DFT results

HSE predicts that Al3P2As in Imm2 (+1% biaxial strain in the (100) plane) has a calculated electronic band gap of 2.1 eV.
HSE gives RuMo2NbN4 in P3m1 a calculated electronic band gap of 0.0 eV.
GGA-PBEsol gives Pb2HfTiO6 in Cm a calculated electronic band gap of 1.5 eV.
HSE predicts that HgSr2I4 in R-3m has a calculated electronic band gap of 4.1 eV.
PBEsol+D3 predicts that In3BN3P in P3m1 has a calculated electronic band gap of 0.0 eV.
HSE gives Zn2Pd2La4BC in I4/mmm (uniaxially strained by -2.4% along [100]) a calculated electronic band gap of 0.0 eV.
GAM gives GaHf2N in P63/mmc (uniaxially strained by +0.5% along [1-100]) a calculated electronic band gap of 0.0 eV.
optB88-vdW gives BaGe2Sn3 in P6/mmm a calculated electronic band gap of 0.0 eV.
LAK gives Ni3Nb in Pm-3n a calculated electronic band gap of 0.0 eV.
AM05 gives Hg3S2Se in C2/c a calculated electronic band gap of 1.3 eV.
HSE predicts that Ba4GeP in P4/mmm (+1.8% [110]/[001] shear strain) has a calculated electronic band gap of 0.0 eV.
SCAN+rVV10 predicts that RuZrLiAs in F-43m (cell parameters taken from LiZrRuSb) has a calculated electronic band gap of 0.0 eV.
In the lab, unstrained TaSi2 (P6422) shows a band gap of 0 eV (a metal, no gap). HSE predicts that tantalum disilicide (TaSi2) in Cmcm (cell parameters taken from ZrSi2) has a calculated electronic band gap of 0.0 eV.
Experimentally, unstrained BaO (NaCl structure, Fm-3m) has a band gap of 3.98 eV (2 K, direct, at X). HSE gives rock-salt BaO in Fm-3m (+1.5% shear strain between [001] and [110]) a calculated electronic band gap of 3.3 eV.
r2SCAN0+SOC gives LiNa2PO4 in I-42m a calculated electronic band gap of 6.9 eV.
Measurements on TiIrSb (F-43m) find an optical gap of 2.4 eV (diffuse reflectance). HSE predicts that half-Heusler TiIrSb in F-43m has a calculated electronic band gap of 1.7 eV.
WC gives LiLaSTe in P3m1 a calculated electronic band gap of 2.1 eV.
HISS predicts that WMo3S8 in P-6m2 has a calculated electronic band gap of 1.4 eV.
r²SCAN gives Hf2BiNaO6 in R3 (+3% [11-20] uniaxial strain, lateral dimensions fixed) a calculated electronic band gap of 3.8 eV.
GGA-PBEsol predicts that WRuCoCu in Pmmm has a calculated electronic band gap of 0.0 eV.
HSE gives Al3Ir4W in P4/mmm a calculated electronic band gap of 0.0 eV.
Experimentally, BaIBr (Pnma) has an optical gap of 5.35 eV (exciton peak in VUV luminescence excitation spectrum). HSE06+D3 predicts that barium bromoiodide (BaIBr) in F-43m has a calculated electronic band gap of 5.2 eV.
HSEsol gives KHBr2 in P63/mmc a calculated electronic band gap of 5.6 eV.
When Li3N (hexagonal alpha-Li3N, P6/mmm) is measured, the band gap is 2.18 eV (single crystal, optical measurement). HSE predicts that beta-lithium nitride has a calculated electronic band gap of 2.3 eV.
Experimentally, GeSe (Pnma) has a band gap of 1.0 eV (single crystal, optical absorption). HSE gives GeSe in R-3m a calculated electronic band gap of 0.3 eV.
HSE predicts that NaLa2TaO6 in P21/c (+3% uniaxial strain along [100]) has a calculated electronic band gap of 5.7 eV.
HSE predicts that NbInTlKTe4 in I222 has a calculated electronic band gap of 1.5 eV.
HSE gives Hg3Cd3S2Se4 in P1 a calculated electronic band gap of 0.8 eV.
M06-SX gives AlGaScN3 in P3m1 (+1% [1-100] uniaxial strain, lateral dimensions fixed) a calculated electronic band gap of 2.8 eV.
HSE predicts that pyrite-type GeN2 has a calculated electronic band gap of 3.9 eV.
LDA predicts that PdRh2LaB in P4/mmm has a calculated electronic band gap of 0.0 eV.
SG4 predicts that TaNb2W3 in P4/mmm has a calculated electronic band gap of 0.0 eV.